Calculated properties

tetragonal YScInN3 [I4mm], (110) slab, 4.7 Å thin film by LDA → ionisation energy 3.95 eV
monoclinic magnesium metasilicate (MgSiO3) [C2/m], (100) slab, 18.8 Å thin film by HSE06@PBE → ionisation energy 9.10 eV
monoclinic HfTi2Si3C6 [Cm], (010) slab, 14.5 Å thin film by GGA-PBEsol → ionisation energy 4.25 eV
orthorhombic lithium magnesium nitride, (001) slab, 10.0 Å thin film by GGA-PBEsol → ionisation energy 2.92 eV
Mg2SSe [P4/mmm], (110) surface, 5.3 Å film by GGA-PBEsol → ionisation energy 5.74 eV
orthorhombic Ga5NP3As [Imm2], (100) slab, 5.6 Å thin film by r2SCAN0 → ionisation energy 5.78 eV
monoclinic ordered Ge0.2Si0.8 [C2/m], (001) slab, 8.3 Å film with H-terminated surfaces by GGA-PBE → ionisation energy 5.04 eV
TaReS4 [Pm], sheet, 1 layer by optB86b-vdW → ionisation energy 5.87 eV
hexagonal LiCuS [P63/mmc], (11-20) slab, 9.7 Å thin film by B3LYP → ionisation energy 6.49 eV
monoclinic BiSbSe2Te [C2/m], freestanding sheet, 1 layer thick by PBE0@PBE → ionisation energy 6.19 eV
trigonal ordered Hf0.25Zr0.75S2 [P-3m1], freestanding sheet, 2-layer stack by HSE06@PBE → ionisation energy 6.92 eV
GeSc2Te4 [I-4m2], (100) surface, 5.8 Å film by GGA-PBEsol → ionisation energy 4.94 eV
ordered AlTe0.5Se0.5, freestanding sheet by PBE+D3(BJ) (remark: doubtful) → ionisation energy 5.37 eV
rhombohedral CsLaNF [R3m], (11-20) slab, 3.9 Å thin film by PBE0@PBE → ionisation energy 3.26 eV
tetragonal chalcocite (copper(I) sulfide), (001) slab, 7.8 Å thin film by PBEsol+D3(BJ) → ionisation energy 4.72 eV
diamond (carbon), (111) slab, 18.6 Å film with H-terminated surfaces by RPBE+D3 → ionisation energy 3.35 eV
chalcopyrite silver gallium selenide [I-42d], (110) slab, 8.4 Å thin film by HSE06@PBE → ionisation energy 6.35 eV
theta-alumina, (100) slab, 11.5 Å thin film by HSEsol → ionisation energy 8.28 eV
orthorhombic sodium bismuth sulfide (NaBiS2) [Fdd2], (010) slab, 11.6 Å thin film by GGA-PBEsol → ionisation energy 4.93 eV
monoclinic RbBiO2 [C2/c], (001) slab, 5.0 Å thin film by GGA-PBE → ionisation energy 4.39 eV
Sn4SeS7 [P3m1], sheet, 2 layers by PBE+D3(BJ) (remark: doubtful) → ionisation energy 6.44 eV
ferroelectric lithium niobate [R3c], (11-20) slab, 10.4 Å thin film by GGA-PBE → ionisation energy 6.69 eV
monoclinic W2MoS4Se2 [Cm], freestanding sheet, 1 layer thick by rVV10 (remark: doubtful) → ionisation energy 5.91 eV
monoclinic Pb6S5Se [C2/m], (010) slab, 12.6 Å thin film by HSE06@PBE → ionisation energy 4.81 eV
antifluorite sodium selenide, (110) slab, 14.5 Å thin film by LDA → ionisation energy 4.81 eV
monoclinic Bi5SbSeTe8 [Cm], freestanding sheet, 2-layer stack by rev-vdW-DF2 → ionisation energy 4.96 eV
rhombohedral BeGeAs2 [R3m], (11-20) slab, 7.7 Å thin film by RPBE → ionisation energy 4.91 eV
AlInO3 [P63/mmc], (10-10) surface, 8.5 Å film by r²SCAN → ionisation energy 5.87 eV
trigonal SrMg2N2 [P-3m1], (11-20) slab, 3.6 Å thin film by GGA-PBEsol → ionisation energy 2.66 eV
3R-molybdenum disulfide [R3m], freestanding sheet, 5-layer stack by LDA (remark: doubtful) → ionisation energy 5.53 eV [experiment: MoS2 (2H monolayer, P63/mmc): ionisation energy 6.02 eV (monolayer, UPS)]
monoclinic NaAgO2 [C2/m], (100) slab, 11.2 Å thin film by PBEsol+D3(BJ) → ionisation energy 5.45 eV
rock-salt SnSe [Fm-3m], (001) surface, 6.0 Å film by HSE06 → ionisation energy 4.58 eV [experiment: SnSe (orthorhombic (GeS-type, Pnma)): ionisation energy 4.92 eV ((100) face, XPS secondary cut-off)]